Calculated properties

| Compound | Symmetry | System | Method | Remark | Result | experiment |
|---|---|---|---|---|---|---|
| polar o-Hf0.5Zr0.5O2 with 18.8% of the cations replaced by Ga and 4.69% of the O sites left vacant as compensation | - | zero stress, one Hf13Zr13Ga6O61 special quasirandom structure (SQS) | LDA | not checked against measurements | calculated band gap E_g (counting any defect levels) 3.67 eV | - |
| Ti-doped monoclinic Hf0.5Zr0.5O2 (P21/c) with 6.25% of cation sites substituted | - | polar-phase (111) in-plane lattice, ε_∥ = -1%, this phase in its lowest-energy epitaxial orientation, single quasirandom Hf15Zr15Ti2O64 supercell | HSE06 on r2SCAN+rVV10 geometries | not checked against measurements; the monoclinic phase is strongly distorted | calculated band gap E_g (counting any defect levels) 5.01 eV | - |
| polar o-Hf0.5Zr0.5O2 with 3.12% of the cations replaced by Ca and 1.56% of the O sites left vacant as compensation | - | polar-phase (111) in-plane lattice, ε_∥ = -3%, this phase in its lowest-energy epitaxial orientation, single quasirandom Zr16Hf15CaO63 supercell | LDA | not checked against measurements | calculated band gap E_g (counting any defect levels) 3.60 eV | - |
| Ga-doped wurtzite Al0.75Sc0.25N with Ga on 33.3% of cation sites | - | zero stress, one Al20Ga16Sc12N48 special quasirandom structure (SQS) | HSE06 | this method missed its lab check | calculated band gap E_g (counting any defect levels) 4.43 eV | - |
| tetragonal ZrO2 in P42/nmc with Si at 6.25% of the cation sites and uncompensated O vacancies at 3.12% of the O sites | - | zero stress, one Zr30Si2O62 special quasirandom structure (SQS) | HSE06 on r2SCAN+rVV10 geometries | not checked against measurements | calculated band gap E_g (counting any defect levels) 2.01 eV | - |
| zinc-blende CuCl | F-43m, no. 216 | - | rev-vdW-DF2 | has imaginary modes; on a k-mesh that can miss the band edges | calculated band gap E_g 0.54 eV | band gap = 3.4 eV (4 K) |
| Al-substituted rutile TiO2 (8-f.u. supercell, 2 Al_Ti, 1 oxygen vacancy) | - | epitaxial (100) film at a biaxial strain of -1%, most stable of the arrangements tested, P1 structure | DD-PBE0 on r2SCAN+rVV10 geometries | not checked against measurements | calculated band gap E_g 3.78 eV | - |
| rutile-type TiO2 with 1 Al and 1 Ta substituted on the Ti sublattice per 8-formula-unit cell | - | most stable of the configurations tested, unstressed, monoclinic Cm | DD-PBE0 on r2SCAN+rVV10 geometries | not checked against measurements | calculated band gap E_g 3.33 eV | - |
| NaCl-type AlN with Si on 6.25% of cation sites, compensated by 2.08% cation-site vacancies | - | zero stress, one Al44Si3N48 special quasirandom structure (SQS) | PBEsol | the same calculation in HSE06 missed its lab check | calculated band gap E_g (counting any defect levels) 3.97 eV | - |
| polar o-ZrO2 with 6.25% of the cations replaced by B and 1.56% of the O sites left vacant as compensation | - | zero external stress, single Zr30B2O63 SQS cell, concerted ferroelectric switching by O migration across the cation layers via Pbcm | HSE06 on r2SCAN+rVV10 geometries | - | calculated band gap E_g (at the transition state) 5.20 eV | - |
| rock salt GaN with Mg on 12.5% of the cation sites and Ti on 12.5% of the cation sites | - | stress-free, one quasi-random Ga36Mg6Ti6N48 cell | PBEsol | the same calculation in HSE06 missed its lab check | calculated band gap E_g (counting any defect levels) 1.52 eV | - |
| P21/c-phase ZrO2 with 3.12% of the cation sites taken by Nb and 1.56% of the anion sites taken by N | - | zero stress, one Zr31NbO63N special quasirandom structure (SQS) | HSE06 | not checked against measurements | calculated band gap E_g (counting any defect levels) 4.67 eV | - |
| planar-constrained layered hexagonal phase of AlN with indium occupying entire c-axis columns at a cation fraction of 16.7% | - | Al40In8N48 cell at its equilibrium lattice parameters | HSE06 on r2SCAN+rVV10 geometries | this method missed its lab check | calculated band gap E_g (counting any defect levels) 3.34 eV | - |
| perovskite BaTiO3 with 2 substitutional Y_Ba and 1 V_Ba in 8 formula units | - | most stable configuration found, cell and ions fully relaxed, P4mm symmetry | r2SCAN+rVV10 | not checked against measurements; functionals give different forms of the perovskite cell | calculated band gap E_g 2.34 eV | - |
| polar orthorhombic (Pca21) Hf0.5Zr0.5O2 with Lu on 12.5% of the cation sites and compensating vacancies on 3.12% of the O sites | - | stress-free, one quasi-random Hf14Zr14Lu4O62 cell, uniform polarization reversal with the polar and spacer layers swapping roles | HSE06 on r2SCAN+rVV10 geometries | - | calculated band gap E_g (at the transition state) 5.29 eV | - |
| Ce-doped t-Hf0.5Zr0.5O2 (P42/nmc, 6.25% Ce on cation sites) | - | polar-phase (111) in-plane lattice, ε_∥ = -1%, this phase in its lowest-energy epitaxial orientation, single quasirandom Hf15Zr15Ce2O64 supercell | r2SCAN+rVV10 | not checked against measurements | calculated band gap E_g (counting any defect levels) 2.76 eV | - |
| polar Pca2₁ phase of ZrO2 with 6.25 cat.% Ga and 6.25 cat.% Nb | - | zero pressure, single Zr28Ga2Nb2O64 SQS realization, uniform (no nucleation or domain walls) switching through the tetragonal phase | HSE06 on r2SCAN+rVV10 geometries | - | calculated band gap E_g (at the transition state) 4.80 eV | - |
| Sn-substituted rutile TiO2 (1 Sn_Ti per 8-f.u. cell) | - | (110)-oriented film, in-plane lattice constants fixed to those of MoO2, space group Cm (No. 8) | r2SCAN+rVV10 | not checked against measurements | calculated band gap E_g 2.50 eV | - |
| monoclinic (P21/c) Hf0.5Zr0.5O2 with Al on 6.25% of the cation sites and compensating vacancies on 1.56% of the O sites | - | clamped to the polar phase's (111) plane at +3% biaxial strain, in its own lowest orientation, one quasi-random Hf15Zr15Al2O63 cell | r2SCAN+rVV10 | not checked against measurements | calculated band gap E_g (counting any defect levels) 4.37 eV | - |
| a (001) superlattice of rock-salt MgO and CaO | - | 2 and 2 cation planes in turn, stress-free, space group P4/nmm | DD-PBE0 on r2SCAN+rVV10 geometries | not checked against measurements | calculated band gap E_g 6.66 eV | - |
| polar orthorhombic (Pca21) Hf0.5Zr0.5O2 with Ge on 6.25% of the cation sites | - | (001) film at 0% biaxial strain, one quasi-random Hf15Zr15Ge2O64 cell, uniform polarization reversal with oxygen crossing the cation planes, through Pbcm | HSE06 on r2SCAN+rVV10 geometries | - | calculated band gap E_g (at the transition state) 5.15 eV | - |
| nonpolar orthorhombic Pbcn Hf0.5Zr0.5O2 co-doped with 6.25% Ta on the cation sublattice and 3.12% N on the anion sublattice | - | zero stress, one Hf15Zr15Ta2O62N2 special quasirandom structure (SQS) | HSE06 on r2SCAN+rVV10 geometries | not checked against measurements | calculated band gap E_g (counting any defect levels) 5.15 eV | - |
| Hf-substituted rutile TiO2 (6 Hf_Ti per 8-f.u. cell) | - | SG Cm, 1 SQS cell, unstressed | r2SCAN+rVV10 | not checked against measurements | calculated band gap E_g 3.07 eV | - |
| polar orthorhombic (Pca21) ZrO2 with Sm on 12.5% of the cation sites and compensating vacancies on 3.12% of the O sites | - | stress-free, one quasi-random Zr28Sm4O62 cell | HSE06 on r2SCAN+rVV10 geometries | not checked against measurements; a more distorted form of the stress-free polar phase is lower; 4f levels left out | calculated band gap E_g (counting any defect levels) 5.05 eV | - |
| polar o-ZrO2 with 6.25% of the cations replaced by Al and 1.56% of the O sites left vacant as compensation | - | (001) film, in-plane biaxial strain -2%, a single quasi-random Zr30Al2O63 configuration | HSE06 on r2SCAN+rVV10 geometries | not checked against measurements | calculated band gap E_g (counting any defect levels) 5.20 eV | - |
| polar Pca2₁ orthorhombic ZrO2 | - | (111) layer biaxially strained by +2% | PBEsol | not checked against measurements | calculated band gap E_g 3.86 eV | - |
| monoclinic Hf0.5Zr0.5O2, space group P21/c, doped with yttrium (12.5% of cation sites) and containing 3.12% compensating oxygen vacancies | - | polar-phase (001) in-plane lattice, ε_∥ = -2%, this phase in its lowest-energy epitaxial orientation, single quasirandom Hf14Zr14Y4O62 supercell | r2SCAN+rVV10 | not checked against measurements | calculated band gap E_g (counting any defect levels) 4.13 eV | - |
| polar o-HfO2 with 6.25% of the cations replaced by Sc and 1.56% of the O sites left vacant as compensation | - | zero pressure, single Hf30Sc2O63 SQS realization, uniform (no nucleation or domain walls) switching through the tetragonal phase | HSE06 on r2SCAN+rVV10 geometries | - | calculated band gap E_g (at the transition state) 5.69 eV | - |
| bilayer of α-In2Se3-type Ga2S3 (fourfold side up) on α-In2Se3-type Ga2S3 (fourfold side down) in AbBcA BcAaB stacking | - | stacking order: bottom → top, anions: uppercase | rev-vdW-DF2 | not checked against measurements | calculated band gap E_g 1.54 eV | - |
| stack of α-In2Se3-type Ga2Se3 (fourfold side up), α-In2Se3-type Ga2Se3 (fourfold side down) and α-In2Se3-type Ga2Se3 (fourfold side up) (bottom to top) in AcBbA BcCaB CbAaC stacking | - | stacking order: bottom → top, anions: uppercase | rev-vdW-DF2 with spin-orbit coupling | not checked against measurements | calculated band gap E_g 0.59 eV | - |
| polar orthorhombic (Pca21) Hf0.5Zr0.5O2 with S on 3.12% of the anion sites | - | zero stress, one Hf16Zr16O62S2 special quasirandom structure (SQS) | HSE06 | not checked against measurements | calculated band gap E_g (counting any defect levels) 3.94 eV | - |
| planar-constrained layered hexagonal phase of AlN with 8.33% of the cations replaced by Ca and 8.33% of the anions by O | - | zero stress, one Al44Ca4N44O4 special quasirandom structure (SQS) | HSE06 on r2SCAN+rVV10 geometries | this method missed its lab check | calculated band gap E_g (counting any defect levels) 4.24 eV | - |